Simulation summary

DD-RSH-CAM run on ordered NaIn0.5Al0.5Se2 in I-4, same cell size and shape as Ag2InAlSe4 finished: computed bandgap energy = 4.07 eV
r²SCAN run on Hf2Mo in I4/mmm, same cell size and shape as Ti2Mo finished: computed bandgap energy = 0.00 eV
DFT-LDA run on Zr3Co in Cmcm, +1.5% shear strain between [010] and [001] finished: computed bandgap energy = 0.00 eV
HSE run on RuNi3 in I4/mmm finished: computed bandgap energy = 0.00 eV
HSE run on SnGe5S2Te4 in Cm, -1% strain applied along the [100] axis finished: computed bandgap energy = 0.70 eV
HSE run on BiAlO3 in P4mm, under 5 GPa finished: computed bandgap energy = 2.87 eV
HSE run on Ti3Ta in Cmcm finished: computed bandgap energy = 0.00 eV [measured: Ti3Ta (phase not stated): band gap = 0 eV (a metal, no gap)]
HSE run on Cu2GeS2Te in Imm2, under 12 GPa finished: computed bandgap energy = 1.14 eV
GGA-PBEsol run on TaWN in P31m, same cell size and shape as TaNbN finished: computed bandgap energy = 0.00 eV
r²SCAN run on CdNiOS in P4/nmm finished: computed bandgap energy = 0.00 eV
HSE run on TeO3 in R-3c, +3% strain applied along the [0001] axis finished: computed bandgap energy = 2.67 eV [measured: unstrained TeO3 (R-3c): optical gap = 3.1 eV (at an unstated temperature, by diffuse reflectance)]
HSE run on rhombohedral NiF3 in R-3c finished: computed bandgap energy = 0.00 eV
optPBE-vdW run on Mg2HgZn2O5 in R3m (remark: doubtful: the gap is so narrow that the bands may be crossed or inverted) finished: computed bandgap energy = 0.07 eV
HSE run on half-Heusler MgNiSb finished: computed bandgap energy = 0.00 eV
TASK run on Sn2HfSiO6 in R3 finished: computed bandgap energy = 3.39 eV
LAK run on RbK2H2F in I4/mmm, -0.75% biaxial strain in the (001) plane finished: computed bandgap energy = 4.23 eV